Computed values

According to DFT-PBEsol, Mg2 N4 Si1 Sn1 (space group No. 7) has an average distance between Si and its 4 nearest neighbours of 1.762 Å.
At the DFT-r2SCAN level, the (11-20) Ge2 Sn1 surface (space group No. 164) (d_slab = 6.4 Å, hydrogen termination) shows an ionization potential (IP) of 4.79 eV.
At the DFT-PBEsol level, Al1 Ga2 In3 Sb6 (space group No. 5) shows a calculated density of 5.425 g cm⁻³, a nearest-neighbor distance averaged over all atoms of 2.707 Å, a lattice parameter along the a axis of 14.19 Å, a b-axis length of 6.304 Å, a lattice parameter c of 8.970 Å and a lattice parameter β (conventional cell) of 108.7 degrees.
According to DFT-PBE, Co1 Mn1 P1 (space group No. 62) has a DOS near EF (about ±0.4 eV) of 0.494 states/eV per atom, a spin polarisation of the electronic states near the Fermi level of -19.77 % and a largest single-site spin moment (m_max) of 2.678 μ_B.
At the DFT-PBEsol level, a (11-20) film of CdHgTe2 (about 9 Å thick ({110} on the underlying cubic axes), with Se for the outermost Te) shows an ionization potential (IP) of 5.33 eV.
Measurements on Mo0.5W0.5Se2 (monolayer, P63/mmc) find an optical gap of 1.63 eV (monolayer, 12 K, photoluminescence). At the HSE06@PBE level, a two-dimensional crystal of Mo1 Se4 W1 (space group No. 51) (layer number N = 1) shows a theoretical electronic band gap of 1.90 eV.
At the DFT-PBEsol level, the (11-20) Ga1 Ge1 Li1 surface (space group No. 186) (6.3 Å thick film) (remark: doubtful) shows a DOS near EF (about ±0.2 eV) of 0.227 states/eV per atom.
According to DFT (LDA), O substituting for N (site 1 of 4) in Y2Sc5N7 (space group R-3m) (14.3% O) has a theoretical HOMO-LUMO energy gap ΔEHL of 0.000 eV.